First-principles data

[PET-OMAD-S (machine-learned potential)] WCu (space group #123): volume = 13.6 Å³/atom
[PBEsol] Sr2SnTiO6 (space group #123), pressurized to 3 GPa: volume = 12.4 Å³/atom
[SevenNet-l3i5+D3(BJ) (machine-learned potential)] sodium bismuth sulfide (space group #141): volume = 22.8 Å³/atom
[PBEsol] CdZn3Se2Te2 (space group #6): volume = 26.4 Å³/atom
[PBE] Sn2TiNbO6 (space group #123): volume = 12.9 Å³/atom
[PET-OMAD-S (machine-learned potential)] AlB5N6 (space group #8): volume = 6.6 Å³/atom
[rev-vdW-DF2] Zr3Te4 (space group #166): volume = 28.1 Å³/atom
[LDA] BiIn2GaO6 (space group #146): volume = 12.2 Å³/atom
[AM05] rock salt barium sulphide, uniaxial strain ε = +2% along [110]: volume = 32.6 Å³/atom; vs measured: unstrained BaS (Fm-3m): volume = 32.58 Å³/atom (diffraction)
[SevenNet-0 (machine-learned potential)] α-molybdenum digermanide, uniaxial strain ε = +2% along [001]: volume = 16.2 Å³/atom; vs measured: unstrained MoGe2 (Pnma): volume = 15.65 Å³/atom (diffraction)
[PBE] Ti4CrFe2Ir (space group #160): volume = 13.7 Å³/atom
[PET-OMat-S (machine-learned potential)] lanthanum oxychloride (space group #129): volume = 19.9 Å³/atom; vs measured: volume = 19.46 Å³/atom (diffraction)
[rSCAN] PbBi (space group #187): volume = 31.4 Å³/atom
[LDA] Mo2S3Te (space group #156), uniaxial strain ε = -1.5% along [0001]: volume = 18.3 Å³/atom
[PET-OMat-S (machine-learned potential)] Mg2PdZn (space group #123), uniaxial strain ε = -0.5% along [001]: volume = 17.0 Å³/atom
[PBE] L10 NiFe (space group #123), -4.5% biaxial strain parallel to (001): volume = 10.8 Å³/atom; vs measured: unstrained NiFe (P4/mmm): volume = 11.49 Å³/atom (diffraction)
[LDA] CaCo2SnO6 (space group R32), at 6 GPa: volume = 9.3 Å³/atom
[PBE] InSbO2S2 (space group Cmmm): volume = 18.1 Å³/atom
[PET-MAD-S 1.6+D3(BJ) (machine-learned potential)] In2GaAlSe6 (space group #187), pressurized to 1 GPa: volume = 23.8 Å³/atom
[LAK] magnesia: volume = 9.3 Å³/atom; vs measured: volume = 9.44 Å³/atom (diffraction)
[PBEsol] Ir3CoAl6 (space group #156): volume = 15.0 Å³/atom
[CHGNet 0.3.0 (machine-learned potential)] PbSb2O6-type strontium metaantimonate (space group #162), +3% biaxial strain parallel to (0001): volume = 15.3 Å³/atom; vs measured: unstrained SrSb2O6 (P-31m): volume = 14.35 Å³/atom (294 K, diffraction)
[rev-vdW-DF2] WMo2ReS8 (space group #25), uniaxial strain ε = +2.4% along [010]: volume = 18.2 Å³/atom
[CHGNet 0.3.0 (machine-learned potential)] Ge9Si7 (space group #6), +2.4% biaxial strain parallel to (100): volume = 22.7 Å³/atom
[MACE-MPA-0+D3(BJ) (machine-learned potential)] HfSSe (space group #6): volume = 22.7 Å³/atom
[PBE] TmMn12Fe (space group Fm-3c): volume = 12.2 Å³/atom
[MACE-MPA-0 (machine-learned potential)] tiemannite (mercuric selenide): volume = 31.1 Å³/atom; vs measured: volume = 27.98 Å³/atom (diffraction)
[MACE-MPA-0 (machine-learned potential)] TiSnSi2O8 (space group #6): volume = 9.8 Å³/atom
[PET-OMAD-S (machine-learned potential)] In5GaBi6 (space group #115), -0.75% biaxial strain parallel to (100): volume = 28.3 Å³/atom
[PET-OMat-S (machine-learned potential)] SnSi4Ge5 (space group #8), +1.2% biaxial strain parallel to (010): volume = 23.7 Å³/atom
[LDA] Zn2SeTe (space group #156): volume = 24.0 Å³/atom
[PBE+D3(BJ)] NaHZr2O5 (space group Cm): volume = 12.9 Å³/atom